compound & symmetry & system & expt. & method & remark & result \\
\hline
1T-SnSSe & - & - & - & optB88-vdW & - & formation energy per atom -0.38 eV atom⁻¹ \\
hexagonal SnC & P6$_{3}$mc, no. 186 & biaxially strained by +3% in the (0001) plane & - & r²SCAN & doubtful & elastic strain energy 28.16 meV atom⁻¹ \\
orthorhombic PbMnCl$_{6}$ & Pmma, no. 51 & - & - & LDA & - & maximum local spin moment 3.652 μB \\
rock salt LaTe & Fm$\bar{3}$m, no. 225 & - & volume = 33.11 Å³/atom (diffraction) & SCAN & - & volume per atom 34.0 Å³ per atom \\